Calculated properties

Q: What does r²SCAN give for a neutral O monovacancy in Ba1 H1 Li1 O1 in P4/nmm (32-atom simulation cell, with respect to the elemental phases)?
A: The ΔE<sub>f</sub> is 6.77 eV.

Q: What does r²SCAN give for the (010) surface of Mg3 N4 Sn1 Sr1 in Cm (film thickness 6.9 Å)?
A: The mean nearest-neighbour (NN) spacing is 2.072 Å, the distance between the top and bottom atomic planes of the slab is 5.363 Å and the minimum interatomic distance is 1.968 Å.

Task: estimate the HSEsol result for H1 K1 Se3 in P-1.
Answer: theoretical lowest direct band-gap energy E<sub>dir</sub> 1.667 eV

Task: estimate the r²SCAN result for Sr2Ag6Sn in P-3m1.
Answer: a-axis length 6.043 Å, c lattice constant 6.565 Å, ρ 7.527 g/cm^3, mean nearest-neighbour (NN) spacing 2.918 Å and minimum interatomic distance 2.802 Å

Task: estimate the HSE result for Ge substituting for Bi in K2Ca2SbBi in P4mm (1 in 4).
Answer: theoretical widest band gap in the vicinity of the Fermi level 0.589 eV, theoretical occupied-unoccupied gap 0.577 eV, M<sub>tot</sub> per cell 1 Bohr magnetons and highest spin moment of any atom 0.394 Bohr magnetons

Q: What does HSE06+D3(BJ) give for a 2D form of Ac1 Br1 F1 I1 in R3m (N = 2 layers)?
A: The theoretical VBM–CBM gap is 4.53 eV.

Q: What does r²SCAN give for the (100) surface of Ga1 Sb1 in I-4m2 (film thickness 13.6 Å)?
A: The work function φ is 4.40 eV.
In the lab, Ga1 Sb1 (F-43m) shows a work function of 4 eV (single crystal, (100) face, p-type).

Q: What does GGA-PBEsol give for Co2 Ga1 Y2 in Cmmm (remark: without LO-TO splitting)?
A: The highest optical phonon frequency at Γ is 258 cm⁻¹.

Q: What does DD-r2SCANH give for ilmenite-type CdSnO<sub>3</sub>?
A: The theoretical widest band gap in the vicinity of the Fermi level is 3.733 eV and the theoretical occupied-unoccupied gap is 3.733 eV.
When it is measured, the band gap is 3.07 eV (ilmenite).

Task: estimate the vdW-DF3-opt2 result for Cu8 In3 Mg1 in Cm.
Answer: DOS within ~0.4 eV of E<sub>F</sub> 0.351 states/eV per atom

Q: What does HSE12 give for Bi1 Br1 Se1 in P6<sub>3</sub>mc?
A: The theoretical lowest direct band-gap energy E<sub>dir</sub> is 2.231 eV.
Experimentally, Bi1 Br1 Se1 (Pnma) has a smallest direct gap of 1.54 eV (film, room-temperature photoluminescence peak).

Q: What does HSE give for a Ta-on-Al substitution in rhombohedral BiAlO<sub>3</sub> in R3c (sublattice concentration 1/8) (remark: doubtful: the k-points may have missed a band edge, or a crossing of bands)?
A: The theoretical occupied-unoccupied gap is 1.182 eV.

Q: What does vdW-DF3-opt1 give for a neutral Nb monovacancy (site 1 of 3) in Nb3 Ti4 in P2<sub>1</sub>/m (simulation box of 28 atoms)?
A: The DOS within ~0.4 eV of E<sub>F</sub> is 1.517 states/eV per atom.

Task: estimate the PET-OMat-S (machine-learned potential) result for the (0001) surface of Au6AgSn8 in R-3 (12.5 Å film).
Answer: specific surface energy 0.23 J m-2

Task: estimate the r2SCAN+rVV10 result for a Sb-on-Zr substitution in B1 ZrC (sublattice concentration 1/16).
Answer: DOS within ~0.4 eV of E<sub>F</sub> 0.173 states/eV per atom

Q: What does r²SCAN give for Nb3 Se1 in Pm-3n?
A: The V/N is 17.0 A^3/atom.

Q: What does r²SCAN give for a neutral Mn-on-Ag antisite defect in Ag1 Al2 Mn1 in P4/mmm (32-atom simulation cell, with respect to the elemental phases)?
A: The ΔE<sub>f</sub> is -0.07 eV.

Task: estimate the mBEEF result for BaMo2F8 in Immm (remark: not the ground state).
Answer: highest spin moment of any atom 2.614 Bohr magnetons

Q: What does r²SCAN give for Au1 Pt2 Te3 in P-3m1?
A: The DOS within ~0.4 eV of E<sub>F</sub> is 0.379 states/eV per atom.

Q: What does TM give for Cl4 Cr1 Rb2 in I4/mmm?
A: The net spin moment is 0.57 μB/atom.

Q: What does optPBE-vdW give for Hg4 Mg2 S2 Se3 Te1 in P1?
A: The theoretical VBM–CBM gap is 0.15 eV.

Task: estimate the GGA-PBEsol result for a thin (001)-oriented layer of Ca1 F6 Ti1 (thickness ≈ 8 Å, H substituted for the outermost F).
Answer: ionization potential 6.80 eV

Task: estimate the r2SCAN-L result for Zr3Ti2Ir3 in P63/mcm.
Answer: DOS within ~0.4 eV of E<sub>F</sub> 0.992 states/eV per atom

Q: What does GGA-PBEsol give for MnGaGe in P4/nmm?
A: The DOS within ~0.4 eV of E<sub>F</sub> is 0.597 states/eV per atom, the spin polarisation in the vicinity of the Fermi level is -38.49 % and the highest spin moment of any atom is 1.781 Bohr magnetons.
In the lab, it shows an ordered moment of 1.66 μB (Cu2Sb type, for Mn, M(I) site).

Q: What does MS-PBEl give for Co11 Cu3 in P-6m2?
A: The DOS within ~0.4 eV of E<sub>F</sub> is 0.734 states/eV per atom, the spin polarisation in the vicinity of the Fermi level is -58.89 % and the highest spin moment of any atom is 1.796 Bohr magnetons.

Q: What does GGA-PBEsol give for the (100) surface of Fe4 Si2 Y1 in P4<sub>2</sub>/mnm (film thickness 3.5 Å)?
A: The DOS within ~0.2 eV of E<sub>F</sub> is 0.802 states/eV per atom and the highest spin moment of any atom is 2.436 Bohr magnetons.

Q: What does PET-OMAD-S (machine-learned potential) give for a neutral Cs monovacancy (16-fold site) in Cs1 In3 in F222 (in the indium-rich limit, using a cell of 24 atoms)?
A: The ΔE<sub>f</sub> is 0.48 eV.

Task: estimate the HSE result for the (110) surface of Ca1 O4 Sb1 in P-1 (film thickness 11.4 Å).
Answer: E<sub>vac</sub> − E<sub>CBM</sub> 3.02 eV

Q: What does OFR2 give for Sn substituting for V in A15 V3Ge in Pm-3n (1 in 24) (remark: doubtful: it includes the strain energy of another functional's geometry)?
A: The substitution energy is 1.26 eV.

Q: What does HSE give for the (10-10) surface of Ge1 Nb1 Ti1 in P-62m (film thickness 11.9 Å)?
A: The work function φ is 4.09 eV.

Task: estimate the HSE result for Pb substituting for Ge in Sc3NiGa3Ge2 in P31m (1 in 6).
Answer: substitution energy 1.54 eV

Task: estimate the r2SCAN+SOC result for a Ta-on-Ti substitution in Co2 Ir2 Ti1 Zn2 Zr1 in P-4m2 (sublattice concentration 1/4) (remark: doubtful: the average over energy may be far from the value at the Fermi level itself, and can even change the other way).
Answer: DOS within ~0.4 eV of E<sub>F</sub> 0.433 states/eV per atom